InGaPAs (space group Cm) (+2% uniaxial strain along [001]) was studied in LDA (remark: doubtful: the gap is so narrow that the bands may be crossed or inverted), where its calculated minimum direct band gap equals 0.020 eV.
Within MS1, Ge1 Ti1 (space group P2_13) is found to have an E_form of -0.51 eV/atom.
Within LDA, As2 Cr1 (space group P6_3/mmc) is found to have a mean atomic volume of 16.4 A^3/atom.
HfZr2Si2 (space group P3m1) was studied in PBEsol, where its mean atomic volume equals 21.1 A^3/atom.
Within HSE06, ordered Hg0.2Zn0.8S0.4Se0.6 (space group R3m) (under biaxial strain of -0.8% in the (10-10) plane) is found to have an a-axis length of 4.032 Å, a unit-cell edge length c of 48.96 Å, a crystallographic density D_x of 5.556 g cm⁻³, a nearest-neighbor distance averaged over all atoms of 2.411 Å, a minimum distance from Zn to its nearest neighbors of 2.331 Å and a longest Zn–neighbour distance in the first coordination sphere of 2.466 Å.
Bi1 La1 Lu1 P1 (space group R3m) was studied in MACE-MPA-0 (machine-learned potential), where its G_VRH equals 35.05 GPa, its VRH-averaged elastic modulus E equals 89.62 GPa, its elastic modulus C11 equals 108.7 GPa, its elastic modulus C12 equals 37.62 GPa, its elastic modulus C13 equals 54.41 GPa and its elastic modulus C33 equals 96.01 GPa.
Within PBEsol, La1 O3 Sc1 (space group R-3c) is found to have a mean atomic volume of 13.1 A^3/atom. Experimentally, La1 O3 Sc1 (Pnma) has a volume of 13.31 Å³/atom (diffraction).
Within TM, Ir3 Ni1 (space group R-3m) is found to have a calculated band gap of 0.00 eV.
Within PBEsol+D3(BJ), Br1 Cl3 Cu1 Ga1 (space group P1) (remark: doubtful) is found to have a harmonic average of the effective mass of holes over crystal directions of 3.145 m₀.
Within HSE06+D3, C16H4Cl4N4 (space group P-1) is found to have an a-axis length of 5.842 Å, a b-axis lattice constant of 6.148 Å, a unit-cell edge length c of 10.71 Å, a crystallographic density D_x of 1.774 g cm⁻³, a nearest-neighbor distance averaged over all atoms of 1.314 Å and a minimum distance from Cl to its nearest neighbors of 1.705 Å.
Within vdW-DF-C09, Mo1 Pt1 Se6 Sn1 (space group P3m1) (remark: doubtful: it includes the strain energy of another functional's geometry) is found to have an E_form of -0.31 eV/atom.
Within HSE06, ordered PtGe0.5Sn0.5 (space group Fdd2) (remark: doubtful: it includes the strain energy of another functional's geometry) is found to have a relative energy vs. Pmmn ordering of 9.923 meV atom⁻¹.
Within PBEsol, ordered Nb0.5Ta0.5TiO4 (space group C222) is found to have a magnetic moment of 0.11 μB/atom.
Within r2SCAN+D3(BJ), C4 S6 (space group P2_1/c) is found to have a calculated minimum direct band gap of 1.800 eV.
Within rVV10, Ag2IrI6 (space group R-3) (remark: without LO-TO splitting) is found to have an ω_max(Γ) of 161 1/cm.
Within HSE06, Fe4 Si1 Ti3 (space group Im-3m) (under 15 GPa pressure) is found to have a DOS within ~0.2 eV of E_F of 0.064 states/eV per atom.
Within HSE06, MgZrPdHg (space group F-43m) is found to have a DOS within ~0.2 eV of E_F of 0.397 states/eV per atom and a mean Fermi velocity ⟨v_F⟩ of 6.635 10⁵ m/s.
Within r2SCAN+D3(BJ), C12H8O4S4 (space group C222_1) (under biaxial strain of +1.2% in the (001) plane) is found to have a longest O–neighbour distance in the first coordination sphere of 1.450 Å and an out-of-plane strain ε_⊥ for the (001) orientation of -0.481 %.
Within PET-OMat-S (machine-learned potential), C2 Sn1 Zn1 Zr4 (space group P-6m2) is found to have a min. optical phonon freq. at Γ (imag. as negative) of 54.69 1/cm.
Ge3 Hf1 La2 Rh4 (space group P-4m2) (under biaxial strain of +2% in the (100) plane) was studied in MACE-MPA-0 (machine-learned potential), where its strain energy equals 6.989 meV atom⁻¹ and its average in-plane stress (σ_xx + σ_yy)/2 (tensile > 0) equals 2.746 GPa.
Al1 Nb2 O8 V1 (space group Cm) (↑↓↑↓ spin stacking of (001) planes) was studied in TM, where its calculated band gap equals 0.59 eV.
Within N12, Co1 Mo1 (space group R-3m) (remark: not the ground state) is found to have a calculated band gap of 0.00 eV.
Br4 Cl2 Sn3 (space group P-3m1) was studied in rev-vdW-DF2, where its E_form equals -1.05 eV/atom.
Within HSE06, F6 In2 Sn1 (space group C2/m) is found to have a strong-absorption onset (α = 10 μm⁻¹) of 3.141 eV, a 589 nm reflectivity of 11.55 %, a n(589 nm) of 2.029, an imaginary refractive index (589 nm) of 0.000, a n(193 nm) of 1.555 and an imaginary refractive index (193 nm) of 0.680.